crystal & symmetry & theory & result & measured \\
\hline
Ni2In-type MnCoSi & P63/mmc & DFT (r2SCAN) & largest atomic moment 3.28 μB; magnetisation 0.00 T; size of the spin polarisation at Fermi level 0.0 %; lead of parallel spins over the best other order -23 meV per magnetic atom & MnCoSi (Pnma): ordered moment 2.2 μB (for Mn, roughly, in the non-collinear state) \\
MoOs₂Ir & Cmcm & DFT (r2SCAN) & volume 14 Å³/atom & - \\